Calculated properties

| crystal | symmetry | case | functional | remark | result | experimental value |
|---|---|---|---|---|---|---|
| monoclinic Ca4SiGe3 | #8 | - | r2SCAN meta-GGA | - | Ca-site bond length averaged over the 15 nearest neighbours 3.502 Å | - |
| tetragonal LaRuOsSi2 | #119 | - | DFT (PBEsol) | - | mean atomic volume 17 Å³ per atom | - |
| hexagonal BaHOBr | #186 | in the unit cell of SrHOBr | MGGAC | - | average electron effective mass 0.84 m_0 | - |
| AgNiSn | F-43m | - | RPA@r²SCAN | - | formation energy per atom 0.0 eV atom⁻¹ | - |
| ThCr2Si2-type BaRh2As2 | #139 | uniaxial [001] strain of +2% | DFT (PBEsol) | - | mean density of states in a window of roughly ±0.2 eV centred on EF 0.612 states/eV per atom; strain energy per atom 1.588 meV/atom; stress along the uniaxial loading direction (positive for tension) 1.382 GPa | - |
| tetragonal MgTi2Ga | #119 | - | r2SCAN meta-GGA | - | mean density of states in a window of roughly ±0.2 eV centred on EF 1.172 states/eV per atom; ⟨vF⟩ 1.825 10⁵ m/s | - |
| YNi2B2C | I4/mmm | +3% shear strain between [001] and [100] | DFT (PBEsol) | - | computed band gap Eg 0.0 eV | unstrained YNi2B2C (I4/mmm): band gap = 0 eV (a metal, no gap) |
| Cs2PtBi2 | Cmcm | on the lattice of Cs2PtSb2 | DFT (PBEsol) | - | θD^el 100.6 K | - |
| tetragonal Ba2FeTaO6 (barium iron tantalate) | #123 | -1.6% biaxial strain parallel to (001) | r2SCAN meta-GGA | not the ground state | mean atomic volume 13 Å³ per atom | - |
| cubic Y3Tl | #221 | +1.5% biaxial strain parallel to (111) | HSE06 hybrid DFT | - | mean atomic volume 30 Å³ per atom | - |
| Si2H2Cl4 | P21/c | - | RS-DDH | - | computed band gap Eg 7.4 eV | - |
| hexagonal PbRhO3 | #194 | - | TPSS | - | computed band gap Eg 0.0 eV | - |
| 2H-barium nickelate | #194 | +1% biaxial strain parallel to (11-20) | PET-OMAD-S+D3(BJ) (machine-learned potential) | - | mean atomic volume 13 Å³ per atom | unstrained BaNiO3 (P63/mmc): volume = 13.20 Å³/atom (diffraction) |
| hexagonal Nb3GeO6 | #182 | -0.8% biaxial strain parallel to (0001) | DFT-LDA | - | mean density of states in a window of roughly ±0.4 eV centred on EF 0.414 states/eV per atom | - |
| hexagonal LaRu3Ni2 | #191 | - | MACE-MPA-0 (machine-learned potential) | - | C44 59.25 GPa; Poisson's ratio νH in the Hill approximation 0.355; longitudinal sound speed in the polycrystalline material 4.601 km/s; transverse sound velocity vt of the polycrystalline aggregate 2.181 km/s; θD^el 287.4 K | - |
| tetragonal Co2NiSn | #123 | in the unit cell of Co2NiGa | r2SCAN meta-GGA | - | min. optical phonon freq. at Γ (imag. as negative) 169.0 cm-1 | - |
| trigonal CTi2 | #164 | - | MS0 | - | mean density of states in a window of roughly ±0.2 eV centred on EF 0.725 states/eV per atom; ⟨vF⟩ 2.737 10⁵ m/s | - |
| orthorhombic Zr2PdSi2 | #71 | under 6 GPa | WC | - | mean density of states in a window of roughly ±0.2 eV centred on EF 0.612 states/eV per atom | - |
| rhombohedral Na2PdBr6 | #148 | - | HSE06+D3(BJ) | - | computed band gap Eg 1.7 eV | - |
| tetragonal TaCoGe | #93 | - | HSE06 hybrid DFT | - | computed band gap Eg 0.0 eV | - |
| cubic AgCu7 | #225 | - | r2SCAN meta-GGA | - | computed band gap Eg 0.0 eV | - |
| monoclinic ScSeF | #12 | in the unit cell of InSeF | DSH | - | computed minimum direct band gap 4.394 eV | - |
| TiS2 (titanium(IV) sulfide) | - | two-dimensional structure | DFT-LDA | without LO-TO splitting | highest optical phonon frequency at Γ 390 cm-1 | - |
| rhombohedral In6AlSb7 | #160 | uniaxial [0001] strain of -1% | DFT (PBEsol) | - | mean atomic volume 34 Å³ per atom | - |
| rhombohedral Fe3NiSi4 | #146 | - | rMS-RPBEl | - | net magnetic moment μ 0.3 Bohr magnetons per atom | - |
| rhombohedral TlRhSe2 | #166 | in the unit cell of KRhSe2 | r2SCAN meta-GGA | - | mean density of states in a window of roughly ±0.2 eV centred on EF 0.303 states/eV per atom; ⟨vF⟩ 3.411 10⁵ m/s | - |
| monoclinic C5H11NO5 | #9 | under 2 GPa | rev-vdW-DF2 | - | computed band gap Eg 5.0 eV | - |
| trigonal MgZn2Se2Te | #156 | - | DFT (PBEsol) | - | average electron effective mass 0.10 m_0 | - |
| cubic W3Sn | #223 | - | r2SCAN meta-GGA | - | Poisson's ratio νH in the Hill approximation 0.298; longitudinal sound speed in the polycrystalline material 5.026 km/s; transverse sound velocity vt of the polycrystalline aggregate 2.694 km/s; θD^el 350.5 K | - |
| monoclinic Bi2SbS2 | #12 | +3% biaxial strain parallel to (001) | CHGNet 0.3.0 (machine-learned potential) | doubtful: it relaxed to a cell whose proportions differ from the given one's by over 8% | strain energy per atom 0.869 meV/atom; average in-plane stress (σxx + σyy)/2 (tensile > 0) 0.118 GPa | - |
| hexagonal Zr3Ti3Sn2Si | #189 | - | DFT (PBEsol) | - | min. optical phonon freq. at Γ (imag. as negative) 113.0 cm-1 | - |
| trigonal Mg3HfRh8 | #156 | - | MACE-MPA-0 (machine-learned potential) | without LO-TO splitting | highest optical phonon frequency at Γ 284 cm-1 | - |